First-principles data

Task: estimate the HSE result for Ca$_{2}$SeCl$_{2}$ (space group P$\bar{3}$m1, #164).
Answer: calculated direct gap E$_{g}$^dir 4.95 eV

Task: estimate the HSE result for monoclinic Y$_{2}$MoO$_{6}$.
Answer: calculated direct gap E$_{g}$^dir 3.44 eV and calculated band gap including spin-orbit coupling 3.42 eV

In the lab, BiSb3Te6 (alloy, R-3m) shows a band gap of 0.17 eV (FTIR absorption edge).
Task: estimate the HSE result for BiSb$_{3}$Te$_{6}$ (space group R$\bar{3}$m, #166).
Answer: calculated direct gap E$_{g}$^dir 0.52 eV

Task: estimate the HSE result for Sm$_{3}$GaS$_{6}$ (space group Cmc2$_{1}$, #36) (remark: 4f levels left out).
Answer: calculated direct gap E$_{g}$^dir 3.02 eV and calculated band gap including spin-orbit coupling 2.94 eV